First-principles data

formula, symmetry, functional, result, measured
LuFe2O4 (lutetium iron oxide), No. 166, r²SCAN, spin moment of iron 3.56 μ_B, -
wurtzite-derived beryllium silicon nitride, -, r²SCAN, elastic constant C33 542 GPa; elastic constant C44 168 GPa; elastic constant C66 196 GPa, -
defect chalcopyrite cadmium thiogallate, -, revTPSS, V/N 23 Å³ per atom, volume 22.37 Å³/atom (diffraction)
Heusler Ru2MnGe, -, r2SCAN+rVV10, unit cell dimension a 5.954 Å, a = 5.985 Å (powder)